First-principles data

compound & symmetry & system & functional & remark & result & expt. \\
\hline
rhombohedral tetraaluminium tricarbide & - & - & PBE+D3(BJ) & doubtful: it includes the strain energy of another functional's geometry & formation energy from the elements -0.12 eV atom⁻¹ & formation enthalpy = -51.6 kcal/mol (298 K) \\
TaSnSe4 & P2/m & - & PBE+D3(BJ) & - & V/N 24.1 Å³ per atom & - \\
NiP3 & Im-3 & neutral Ni vacancy, 32-atom cell & PBEsol & - & N(E) within ~0.4 eV of E$_{F}$ 0.368 states/eV per atom & - \\
L10 FePt & P4/mmm & - & PBEsol & - & N(E) within ~0.2 eV of E$_{F}$ 0.638 states/eV per atom; avg. Fermi velocity v$_{F}$ 5.240 10⁵ m/s; near-E$_{F}$ spin polarization -37.46 %; largest atomic spin magnetic moment 2.911 μ_B & ordered moment = 2.8 μB (for Fe, by neutron diffraction, on a bulk sample) \\
AlSb (aluminium antimonide) & F-43m, No. 216 & (110) surface plane, film 11.0 angstroms in thickness & HSE06@PBE & - & CBM depth below vacuum 4.01 eV & electron affinity = 3.65 eV (single crystal, (110) face, photoelectric threshold minus gap) \\
ordered In$_{0.5}$Ga$_{0.5}$P & Amm2, No. 38 & - & LDA & - & harmonic mean of the directional hole effective masses 0.151 m_e & - \\
ordered PtGe$_{0.5}$Si$_{0.5}$ & P2$_{1}$/m, No. 11 & - & PBE & - & V/N 16.1 Å³ per atom & - \\
B1 lanthanum monoselenide (110) surface & - & film 4.3 angstroms in thickness & PBEsol & - & N(E) within ~0.2 eV of E$_{F}$ 1.354 states/eV per atom & - \\